Formula, Symmetry, System, Functional, Remark, Result, expt.
Ta₄AuIn₃, "P4/mmm, tetragonal", -, PBEsol, -, bulk modulus B 162 GPa, -
MgLaPd2Ge2, P-3m1, -, r²SCAN, -, mean atomic volume 19 Å³ per atom, -
Ag2SiS3, Cc, -3% uniaxial strain along [010], HSE06, -, mean atomic volume 21 Å³ per atom, -
MgTl₂Se₄, "P4̄2m, tetragonal", -, PBEsol, doubtful: two programs disagree under PBEsol, phonon thermal conductivity along the c-axis at room temperature 1.708 W/m-K, -
InSiS₃, "P3̄1m, trigonal", -, rev-vdW-DF2, -, computed Eg (direct) 1.774 eV, -
MgCN2, R-3m, "+2.25% biaxial strain in the (0001) plane, other dimensions held", r²SCAN, -, elastic strain energy 6.130 meV per atom; direction-averaged in-plane stress σip (positive for tension) 4.210 GPa, -
ordered Cd₀.₂Zn₀.₈Se₀.₈Te₀.₂, "R3m, rhombohedral", "(112̄0) in-plane biaxial strain of +1.6%, no out-of-plane cell relaxation", M08-HX, -, computed energy gap 3.0 eV, -
zirconium monosulfide (ZrS), "P4/nmm, tetragonal", -, r²SCAN, -, electronic DOS in a window of about ±0.2 eV centered on the Fermi energy 0.654 states/eV per atom, -
Ca2PtSe, R-3m, -, vdW-DF-cx, -, mean atomic volume 25 Å³ per atom, -
PbCO₂Cl, "C2/m, monoclinic", biaxially strained by -2% in the (010) plane, PBEsol, -, mean atomic volume 16 Å³ per atom, -
Ba2N2H, C2/c, -, HISS, -, mean atomic volume 21 Å³ per atom, -
PtSiS, "Pca2₁, orthorhombic", P = 10 GPa, r2SCAN0, -, computed Eg (direct) 3.459 eV, -
Zn2Pb2Bi3As, C2, -, LDA, -, computed energy gap 0.0 eV, -
InAlSe₂Te, "Cm, monoclinic", -, r2SCAN+D3(BJ), -, E_form -0.6 eV atom⁻¹, -
ZnPbP₂, "I4̄2d, tetragonal", -, GAM, -, mean atomic volume 25 Å³ per atom, -
KCaSb, "P4/nmm, tetragonal", -, r²SCAN, -, mean atomic volume 39 Å³ per atom, -
germanium dioxide (GeO₂), "Ima2, orthorhombic", uniaxial [100] strain of +2%, PBEsol, -, computed Eg (direct) 3.720 eV, "unstrained GeO2 (rutile, P42/mnm): band gap 4.68 eV"
anti-CdI2-type Ti2O, P-3m1, "+2% uniaxial strain along [1-100], other dimensions held", HSE06, without LO-TO splitting, maximum zone-center phonon frequency (no LO-TO splitting) 491 cm-1, -
GaB₂AlN₃As, "Pm, monoclinic", -, LDA, doubtful: the cell and its end members may not have kept one structure, alloy formation enthalpy from the Pm parent compounds Ga₃AlN₃As and B₃AlN₃As 83.60 meV per atom, -
AgIn2PSe2, I-4m2, -, HSE06, -, computed Eg (direct) 0.854 eV, -
TiPt₆Si₄, "P6̄m2, hexagonal", -, PET-OMat-S (machine-learned potential), -, mean atomic volume 15 Å³ per atom, -
B2 ScAg, "Pm3̄m, cubic", -, LDA, -, mean atomic volume 19 Å³ per atom, volume 19.86 Å³/atom (diffraction)
Mn₂GeSe₄, "I4̄2m, tetragonal", -, PBEsol+DMFT, -, computed energy gap 1.1 eV, -
Ta5C2Ge2Sn, R3m, -, PET-MAD-S 1.6 (machine-learned potential), -, lowest optical phonon frequency at Γ (imaginary shown as negative) -38.97 cm-1, -
KAl2BiO6, R3, at 8 GPa, r2SCAN+D3(BJ), without LO-TO splitting, maximum zone-center phonon frequency (no LO-TO splitting) 802 cm-1, -
In2HfN2, R-3m, -, rVV10, -, lowest optical phonon frequency at Γ (imaginary shown as negative) 23.17 cm-1, -
Mo₄Pt₃Ir, "Cmm2, orthorhombic", -, sX-LDA, -, computed energy gap 0.0 eV, -
Ac₂SeSTe, "P3m1, trigonal", -, r²SCAN, -, mean atomic volume 35 Å³ per atom, -
LaScPt₂Zn, "F222, orthorhombic", -, PBEsol+U, -, electronic DOS in a window of about ±0.4 eV centered on the Fermi energy 0.687 states/eV per atom, -
SrPdH₆, "R3̄m, rhombohedral", uniaxial [0001] strain of -0.75%, revPBE0, -, computed energy gap 3.5 eV, -
WTlOBr4, C2/m, +1.6% biaxial strain in the (100) plane, r2SCAN+rVV10, -, lowest optical phonon frequency at Γ (imaginary shown as negative) -116.7 cm-1, -
Ti₂Zn, "P6₃/mmc, hexagonal", -, r²SCAN, "doubtful: a missing or small moment may come from starting with too little spin, or none", E_form -0.1 eV atom⁻¹, -